First-principles data

According to r²SCAN+rVV10, TeS4O14 in P21/c has a volume of 13 Å³/atom.
At the r²SCANh level, Ba4ZnSn11O16 in Pm shows a volume of 20 Å³/atom.
At the r²SCAN+rVV10 level, La3YO6 in R-3 shows a volume of 17 Å³/atom.
According to DFT-r2SCAN, Mo15S19 in P63/m has a volume of 21 Å³/atom. As measured, Mo15S19 (P63/m) has a volume of 20.46 Å³/atom (diffraction).